{"formula": "Au2BaIn2Mg", "sg": "P-3m1", "xc": "DFT (LDA)", "V/N [Å³/atom]": 24.4}
{"formula": "CdCu2Se3SnTe", "sg": "Cm", "case": "-1.5% biaxial strain in the (010) plane", "xc": "DFT-PBEsol", "V/N [Å³/atom]": 24.9}
{"formula": "CO2", "sg": "R-3c", "case": "at 1 GPa", "xc": "r2SCAN+rVV10", "V/N [Å³/atom]": 12.5, "experiment": "CO2 (Pa-3) at ambient pressure: volume 14.82 Å³/atom (150 K, diffraction)"}
{"formula": "Cd5MgS6", "sg": "Cm", "case": "-1.2% biaxial strain in the (010) plane", "xc": "DFT-PBEsol", "V/N [Å³/atom]": 24.0}
{"formula": "AlN4Sc2Y", "sg": "R3m", "xc": "DFT-PBEsol", "V/N [Å³/atom]": 11.2}
{"formula": "CCo2RuSc", "sg": "P4/mmm", "case": "+1% biaxial strain in the (001) plane", "xc": "PET-OMat-S (machine-learned potential)", "V/N [Å³/atom]": 12.1}
{"formula": "Hf4NiZn", "sg": "Cmmm", "xc": "HISS", "V/N [Å³/atom]": 18.9}
{"formula": "AuCl3K4", "sg": "Pm-3m", "xc": "DFT-PBEsol", "V/N [Å³/atom]": 32.0}
{"formula": "Ba3Cu2O4Se2Sr", "sg": "I4mm", "xc": "r2SCAN+rVV10", "V/N [Å³/atom]": 19.2}
{"formula": "As2BiCsZn4", "sg": "P4/mmm", "case": "at 1.5 GPa", "xc": "DFT-r2SCAN", "V/N [Å³/atom]": 24.4}
{"formula": "Sn2TiO4", "sg": "P-3m1", "xc": "DFT (LDA)", "V/N [Å³/atom]": 16.1}
{"formula": "Ni2Si", "sg": "Pmmn", "xc": "AM05", "V/N [Å³/atom]": 10.7, "experiment": "Ni2Si (P63/mmc): volume 10.51 Å³/atom (diffraction)"}